{"compound": "tetragonal K7O2Br3", "space_group": "I4/mmm, No. 139", "method": "vdW-DF-cx", "volume [Å³ per atom]": 29.8}
{"compound": "cubic MoMnGe", "space_group": "F-43m, No. 216", "method": "r2SCAN meta-GGA", "volume [Å³ per atom]": 15.5}
{"compound": "montroydite (mercury monoxide)", "space_group": "Pnma, No. 62", "method": "r2SCAN meta-GGA", "volume [Å³ per atom]": 16.7, "lab value": "volume 16.07 Å³/atom (diffraction)"}
{"compound": "rhombohedral Li4Al2Si", "space_group": "R-3m, No. 166", "method": "r2SCAN meta-GGA", "volume [Å³ per atom]": 15.3}
{"compound": "hexagonal plumbous iodide", "space_group": "P63/mmc, No. 194", "method": "rev-vdW-DF2", "volume [Å³ per atom]": 42.0, "lab value": "PbI2 (R-3m): volume 41.84 Å³/atom (diffraction)"}
{"compound": "double perovskite Ba2CaMoO6", "method": "r2SCAN meta-GGA", "volume [Å³ per atom]": 14.8, "lab value": "volume 14.71 Å³/atom (diffraction)"}
{"compound": "NaGeBr3", "space_group": "R3c", "method": "r2SCAN+rVV10", "volume [Å³ per atom]": 31.1}
{"compound": "Cu4TiSe4", "space_group": "P-43m", "method": "r2SCAN meta-GGA", "volume [Å³ per atom]": 19.7}
{"compound": "Zr3N", "space_group": "P63/mmc", "method": "DFT (PBEsol)", "volume [Å³ per atom]": 17.6}
{"compound": "elpasolite Cs2LiYCl6", "space_group": "Fm-3m", "method": "r2SCAN meta-GGA", "volume [Å³ per atom]": 28.9, "lab value": "volume 28.82 Å³/atom (diffraction)"}
{"compound": "hexagonal SrGe2O", "space_group": "P63mc, No. 186", "method": "r2SCAN meta-GGA", "volume [Å³ per atom]": 21.2}
{"compound": "monoclinic tritin tetraoxide", "space_group": "P21/c, No. 14", "method": "HSE06 hybrid DFT", "volume [Å³ per atom]": 16.9}
{"compound": "cubic chromium thiobromide", "space_group": "F-43m, No. 216", "method": "r2SCAN+rVV10", "volume [Å³ per atom]": 22.0}
{"compound": "monoclinic Rb2KSiHS3", "space_group": "Cm, No. 8", "method": "DFT-LDA", "volume [Å³ per atom]": 24.2}
{"compound": "tetragonal Pb2PaO4Cl", "space_group": "P4/mmm, No. 123", "method": "r2SCAN meta-GGA", "volume [Å³ per atom]": 17.2}
{"compound": "orthorhombic Au2HgAs2", "space_group": "Cmcm, No. 63", "method": "r2SCAN+rVV10", "volume [Å³ per atom]": 24.1}
{"compound": "rhombohedral iridium sesquiselenide", "space_group": "R-3c, No. 167", "method": "r2SCAN meta-GGA", "volume [Å³ per atom]": 19.1}
{"compound": "cubic MgPdPb", "space_group": "F-43m, No. 216", "method": "r2SCAN meta-GGA", "volume [Å³ per atom]": 22.2}
{"compound": "tetragonal disilver telluride", "space_group": "P4/nmm, No. 129", "system": "NSP calculation", "method": "HSE06 hybrid DFT", "volume [Å³ per atom]": 30.2, "lab value": "Ag2Te (P21/c): volume 22.58 Å³/atom (295 K, diffraction)"}
{"compound": "tetragonal Sr9In5", "space_group": "P4/mmm, No. 123", "method": "DFT (PBEsol)", "volume [Å³ per atom]": 37.8}
{"compound": "trigonal LiPbSb2", "space_group": "P-3m1, No. 164", "method": "r2SCAN meta-GGA", "volume [Å³ per atom]": 26.5}
{"compound": "cubic LaPtSn", "space_group": "F-43m, No. 216", "method": "r2SCAN+rVV10", "volume [Å³ per atom]": 26.6, "lab value": "LaPtSn (Pnma): volume 23.63 Å³/atom (diffraction)"}
{"compound": "Na2TlAgF6", "space_group": "R3", "method": "HSE06 hybrid DFT", "volume [Å³ per atom]": 15.3}
{"compound": "hexagonal Sr3RhPt2", "space_group": "P63/mcm, No. 193", "method": "DFT (PBEsol)", "volume [Å³ per atom]": 26.6}